DFT results

Compound  Symmetry  System  Method  Remark  Result  experiment
Zr5Ru4Ni  P4/mmm  (110) surface plane, 4.5 Å film  HSE12s  -  work function 3.91 eV  -
Pd8SbSe2  C2/m  (100) surface plane, 7.0 Å film  r2SCAN+SOC  -  mean density of states in a window of roughly ±0.2 eV centred on EF 0.382 states/eV per atom  -
YZnPS  R-3m  sheet, 1 layer  HISS  -  conduction band minimum below the vacuum level 4.91 eV  -
YMnFeGe2  I-4m2  -  HSE06  -  total magnetic moment per atom 1.34 Bohr magnetons per atom  -
TiMo8  C2/m  (010) surface plane, 8.8 Å film  r2SCAN+SOC  doubtful: it includes the strain energy of another functional's geometry  E_surf 2.97 J m⁻²  -
La2ScGe2  P4/mbm  (100) surface, 7.5 Å film  LDA  doubtful: it includes the strain energy of another functional's geometry  E_surf 1.42 J m⁻²  -
Pd2Au3In8  Cmmm  (010) surface plane, 13.0 Å film  PET-OMat-S (machine-learned potential)  -  E_surf 0.77 J m⁻²  -
NiAuSn6  R-3  (10-10) surface plane, 5.5 Å film  HSE06  doubtful: it includes the strain energy of another functional's geometry  E_surf 0.42 J m⁻²  -
NiAs-type NiTe  P63/mmc  -  HISS  -  calculated band gap 0.00 eV  -
Os3Pd4  C2/m  -  PET-MAD-S 1.6 (machine-learned potential)  -  formation energy from the elements 0.23 eV/atom  -
TaNb2MoGe8  Pm  -  GGA-PBEsol  -  mean density of states in a window of roughly ±0.4 eV centred on EF 0.465 states/eV per atom  -
AgInGeS4  I-4  substitutional phosphorus impurity at the sulfur site, 1 in 20  r2SCAN+D3(BJ)-ATM  -  M_tot per cell 1 μ_B; maximum local spin moment 0.420 μ_B  -
RuBiSb  P21/c  -  SCAN+rVV10  doubtful: it includes the strain energy of another functional's geometry  formation energy from the elements -0.10 eV/atom  -
Hf4AlC2Se  P-6m2  substitutional sulfur impurity at the selenium site, 1 in 4  OFR2  doubtful: it includes the strain energy of another functional's geometry  ΔE_sub -0.74 eV  -
Y2FeIr4P3  P-4m2  substitutional chromium impurity at the iron site, 1 in 4  r²SCAN  -  ΔE_sub 0.61 eV  -
Cu3Au-type Pt3Sn  -  -  r²SCAN  -  mean density of states in a window of roughly ±0.4 eV centred on EF 0.318 states/eV per atom  -
ordered ReSe0.5Te1.5  P-1  neutral rhenium self-interstitial, 36-atom cell  r2SCAN+rVV10  doubtful  M_tot per cell 1 μ_B; maximum local spin moment 0.481 μ_B  -
SnTeS4  Pmn21  substitutional bismuth impurity at the tellurium site, 1 in 4  HSE06+D3(BJ)  -  calculated E_LUMO − E_HOMO 0.000 eV; maximum local spin moment 0.095 μ_B  -
Ti2Ge  I4/mmm  (001) surface plane, 21.4 Å film  HSE06  -  mean density of states in a window of roughly ±0.2 eV centred on EF 0.756 states/eV per atom  -
CuPbF6  R-3  (11-20) surface plane, 10.8 Å film  HSE06  -  calculated band gap 2.29 eV  -
monoclinic double perovskite Sr2CaMoO6  -  substitutional lutetium impurity at the strontium site, 1 in 8  r²SCAN  -  calculated widest gap in the density of states around EF 2.672 eV; calculated E_LUMO − E_HOMO 0.000 eV  undoped Sr2CaMoO6 (P21/c): band gap 2.7 eV (powder, diffuse reflectance)
MgCu4P2  P42/mnm  (001) surface plane, 3.7 Å film  r²SCAN  -  E_surf 0.83 J m⁻²  -
Zr2Ti3Si4  P21/c  (010) surface plane, 13.5 Å film  r²SCAN  -  work function 3.23 eV  -
ordered Cd0.5Zn0.5S0.75Se0.25  Fmm2  neutral vacancy on the sulfur sublattice (site 2 of 2), 32-atom cell, from the pure elements  r²SCAN  -  formation energy 3.10 eV  -